LaNiBN (P4/nmm) | LDA | cell volume per atom 12.4 Å³ per atom [expt.: volume = 13.29 Å³/atom (diffraction)]
wurtzite GaN (P63mc) | GGA-PBE | cell volume per atom 11.8 Å³ per atom [expt.: volume = 11.52 Å³/atom (diffraction)]
Co₃TiN (Pm3̄m, cubic) | MACE-MPA-0 (machine-learned potential) | cell volume per atom 10.5 Å³ per atom
PdRuSi₄ (R3̄m, rhombohedral) | PET-OMat-S (machine-learned potential) | cell volume per atom 15.7 Å³ per atom
TaYO₄ (P2₁, monoclinic) | GGA-PBEsol | cell volume per atom 11.7 Å³ per atom [expt.: TaYO4 (P2/c): volume = 12.21 Å³/atom (diffraction)]
GaF₃ (R3̄c, rhombohedral) | PET-MAD-S 1.6 (machine-learned potential) | cell volume per atom 11.4 Å³ per atom [expt.: volume = 11.77 Å³/atom (293 K, diffraction)]
Ga₂Al₃InN₆ (P1, triclinic) | r²SCAN | cell volume per atom 11.5 Å³ per atom
Cd₅Se₄Te (I4̄m2, tetragonal) | MACE-MPA-0 (machine-learned potential) | cell volume per atom 31.5 Å³ per atom